CaSn(SO4)3 (#161) was studied in r2SCANh, where its cell volume per atom equals 15.1 Å3/atom. SrV4O10 (#2) was studied in r2SCAN+U, where its cell volume per atom equals 12.8 Å3/atom. As2O5Te (C2/c) was studied in r²SCAN, where its cell volume per atom equals 17.8 Å3/atom. Within r²SCAN, CsZr3CoP2S2 (P21/m) is found to have a cell volume per atom of 20.3 Å3/atom. Within r²SCAN, SiC (#164) is found to have a cell volume per atom of 10.7 Å3/atom. Experimentally, SiC (24-layer polytype, R3m) has a volume of 10.37 Å³/atom (diffraction). AlTi9N12 (#12) was studied in r²SCAN, where its cell volume per atom equals 10.0 Å3/atom. Within HSE, NiGeTeO6 (#102) is found to have a cell volume per atom of 10.2 Å3/atom. Ca16NdCu31O64 (#2) was studied in r2SCAN+U, where its cell volume per atom equals 11.1 Å3/atom.